Calculated properties

We ran DFT-r2SCAN on ordered LiTa0.25Nb0.75O3 (11-20) (space group R3) (outermost layer half a plane of O, subsurface half a plane of O and 2 O) and found that its mean surface energy is 1.26 J/m², its filled surface states above valence top is 0.30 eV and its mean tensile surface stress averaged over directions is 1.8 N/m.
When Ca2AlSbO6 (001) (space group P21/c) (outermost layer 2 O, subsurface AlSb, from the bulk band edges) is calculated with DFT-r2SCAN, the electron affinity is 2.59 eV.
We ran DFT-r2SCAN on MgCN2 (space group R-3m) and found that its volume is 10.9 Å³/atom.
When Sr2Mn3(HPO4)2(PO4)2 (10-1) (space group P21/c) (outermost layer O, subsurface O and Sr) is calculated with r²SCAN+U, the moment within spheres of topmost atoms (Mn) is 4.10 μB.
When a Frenkel pair of F in fluorite-type SrF2 is calculated with DFT-HSE06, the formation energy (far apart and fully charged) is 2.30 eV.
When a neutral Mn vacancy (V(Mn)) in Tc2MnBe16 (space group R3m) (Mn-rich growth conditions) is calculated with DFT-r2SCAN, the defect formation energy is 1.42 eV.
We ran PBE0 on Na at an interstitial site paired with a substitutional S impurity at the O site (Na(i)–S(O)) in α-quartz SiO2 and found that its transition level above valence band (0/-1) is 5.93 eV.
When the (001) surface of UPtGe (space group Imm2) (ending in 2 Pt over U and, on the other side, ending in 2 Ge over U) is calculated with DFT-r2SCAN, the mean surface energy is 1.66 J/m² and the mean tensile surface stress averaged over directions is 2.5 N/m.
When N on O's site in Sr2MgWO6 (space group I4/m) (site 4e at 0 0 0.26, in the growth that favours it most) is calculated with r²SCAN with HSE06 band edges (remark: further charges may be stable), the formation energy with Fermi level at valence band top (charge +3) is -1.30 eV, the formation energy with Fermi level at valence band top (charge +2) is -0.72 eV, the formation energy with Fermi level at valence band top (charge +1) is 0.78 eV, the formation energy with Fermi level at valence band top (charge 0) is 2.24 eV and the formation energy with Fermi level at valence band top (charge -1) is 3.87 eV.
When CaIn2P2 (space group P63/mmc) is calculated with DFT-r2SCAN, the volume is 24.8 Å³/atom. Measurements on CaIn2P2 (P63/mmc) find a volume of 24.39 Å³/atom (90 K, diffraction).
We ran DFT-HSE06 on ordered AgIn0.5Al0.5Se2 (101) (space group I-4) (outermost layer Se, subsurface In, from the bulk band edges) and found that its ionization energy is 6.23 eV.
When Ca on Zr's site next to Nb on Zr's site in monoclinic ZrO2 (space group P21/c) is calculated with DFT-HSE06, the binding energy (positive if they attract) (Fermi level at mid-gap) is 0.56 eV and the binding energy (positive if they attract) (Fermi level at the conduction band's bottom) is -0.29 eV.
When a Bi vacancy (V(Bi)) in Ag3BiCd2O6 (space group C2/m) (equilibrated with the crystal's decomposition phases) is calculated with r²SCAN with HSE06 band edges, the formation energy with Fermi level in mid gap is 6.48 eV.
We ran r²SCAN with HSE06 band edges on Mg on Ga's site in zinc-blende GaN (space group F-43m) (in the growth that favours it most) (remark: further charges may be stable) and found that its formation energy with Fermi level at valence band top (charge 0) is 2.15 eV and its formation energy with Fermi level at valence band top (charge -1) is 2.56 eV.
When a substitutional Ti impurity at the Si site paired with a Si-on-N antisite (Ti(Si)–Si(N)) in β-Si3N4 (space group P63/m) is calculated with DFT-HSE06, the transition level above valence band (+3/+2) is 1.51 eV, the transition level below conduction band (+3/+2) is 4.26 eV, the transition level above valence band (+2/+1) is 1.73 eV, the transition level below conduction band (+2/+1) is 4.04 eV, the transition level above valence band (+1/0) is 2.61 eV and the transition level below conduction band (+1/0) is 3.17 eV.
We ran RPA+ on HSE06's orbitals on interstitial Fe (Fe(i)) diffusion in bixbyite In2O3 (doubly positive, unpaired electrons: 4) (remark: this method missed its lab check) and found that its migration barrier (in all three dimensions) is 0.62 eV.
We ran DFT-r2SCAN on interstitial Ge (Ge(i)) diffusion in garnet Y3Al5O12 (doubly positive) and found that its migration barrier (along [1 1 -1]) is 0.91 eV and its upper bound on the migration barrier (in all three dimensions) is 1.07 eV.
When Ca2As (space group I4/mmm) is calculated with r²SCAN+rVV10, the energy of formation is -1.13 eV/atom.
We ran r²SCAN+rVV10 on a random alloy of Mo0.5Nb0.5Se2 (space group P63/mmc) and found that its volume is 21.5 Å³/atom.
We ran DFT-r2SCAN on the (11-1) surface of Be2Si2As3P (space group C2) (ending in BeSiAsP over SiAs, from the bulk band edges) and found that its electron affinity is 4.22 eV.
We ran DFT-r2SCAN on Fe and S on each other's sites in marcasite FeS2 (space group Pnnm) (charge: 0) and found that its energy to exchange two nearby atoms is 6.30 eV.
We ran DFT-r2SCAN on interstitial He (He(i)) diffusion in rutile SnO2 (net charge 0) and found that its migration barrier (along [0 0 1]) is 0.12 eV and its upper bound on the migration barrier (in all three dimensions) is 1.40 eV.
We ran r²SCAN+rVV10 with HSE06 band edges on a substitutional F impurity at the S site (F(S)) in Ac3Si2S8I (space group C2/c) (Wyckoff position 8f (0.07, 0.15, 0.54), at the chemical potential limit most favorable to the defect) and found that its formation energy with Fermi level at valence band top (charge +1) is -1.03 eV and its formation energy with Fermi level at valence band top (charge -1) is 4.50 eV.
We ran DFT-HSE06 on cubic K2TeCl6 (211) (outermost layer KCl (out of K2TeCl2), subsurface half a plane of Cl and K2TeCl2, from the bulk band edges) and found that its electron affinity is 3.51 eV.
When Ba vacancy in Ba3MgSb2O9 (space group P63/mmc) (site 4f at 1/3 2/3 0.09) is calculated with r²SCAN with HSE06 band edges, the transition level above valence band (-1/-2) is 1.14 eV and the transition level below conduction band (-1/-2) is 3.68 eV.
When a random alloy of LaTi0.125Sc0.875O3 (space group Pnma) is calculated with r²SCAN+U, the mean sizes of spin moments in atomic spheres (Ti) is 0.67 μB.
When the (0001) surface of MnPSe3 (space group R-3) (ending in 3 Se over P, from the bulk band edges) is calculated with r²SCAN+rVV10, the electron affinity is 4.13 eV.
We ran r²SCAN with HSE06 band edges on S on Cl's site in Pb2NbO2(SeO3)2Cl (space group P21) (in the growth that favours it most) (remark: further charges may be stable) and found that its formation energy with Fermi level in mid gap is 3.87 eV.
When a Cd-on-Mg antisite (Cd(Mg)) in ordered Mg0.25Cd0.75S (space group P-43m) (under the most favorable growth conditions for the defect) is calculated with r²SCAN+rVV10 with HSE06 band edges, the formation energy with Fermi level at valence band top (charge +2) is 0.45 eV and the formation energy with Fermi level at valence band top (charge 0) is -0.07 eV.
We ran PBE0 on a substitutional Y impurity at the La site paired with a substitutional Ge impurity at the La site (Y(La)–Ge(La)) in A-La2O3 (remark: Ge_La–Y_La(-1) has rearranged away from the named sites; the host may rearrange around Ge_La–Y_La(-1)) and found that its transition level above valence band (+1/-1) is 3.81 eV.
When Sr3Fe2O8 (space group C2/m) is calculated with DFT-r2SCAN, the net moment is 0.00 μB/atom.
We ran DFT-r2SCAN on the (100) surface of BiMnSnO6 (space group P42nm) (ending in O over 2 O, BiMnSn, 2 O, O, O, 2 O, BiMnSn and 2 O, from the bulk band edges) and found that its ionization energy is 6.37 eV.